DFT results

crystal, space group, theory, ΔE_f [eV per atom], experiment
orthorhombic lutetium orthotantalate (LuTaO4), "Pnc2, #30", r2SCANh, -3.51, -
LiTl2GaF6, Fm-3m, PBE, -2.37, -
scheelite-type yttrium orthotantalate, -, r2SCANh, -3.57, "YTaO4 (M' monoclinic, P2/c): formation enthalpy -2067 kJ/mol (powder, 298 K, oxide melt solution calorimetry with literature oxide enthalpies)"
tetragonal BaAlGeBi, "I4/mmm, #139", PBE, -0.48, -
tetragonal TaCuLi2Se4, "P-42m, #111", r2SCAN+rVV10, -0.94, -
cubic RhSbSe, "P2_13, #198", r2SCAN+rVV10, -0.65, -
Li2LaMg, F-43m, r²SCAN, 0.09, -
double perovskite IrPr2NaO6, -, r²SCAN, -2.44, -
trigonal WTm2O6, "P312, #149", PBE, -2.99, -
Li5BiI4, C2/m, r2SCAN+D4, -1.13, -
vacancy-ordered double perovskite caesium hexachloromolybdate(IV), -, PBE, -1.51, "formation enthalpy -1512 kJ/mol (single crystal, 298 K)"
chalcopyrite silver aluminum disulfide, -, HSEsol, -0.90, -
orthorhombic EuRbCl3, "Pnma, #62", PBE, -2.27, -
hexagonal MoBe2N3, "P6_3/mmc, #194", r²SCAN, -0.81, -
tetragonal K5RbO3, "P4/nmm, #129", PBEsol, -1.04, -
WCl6, R-3, r2SCAN+rVV10, -1.12, "formation enthalpy -593.71 kJ/mol (α, single crystal, 298.15 K, solution calorimetry)"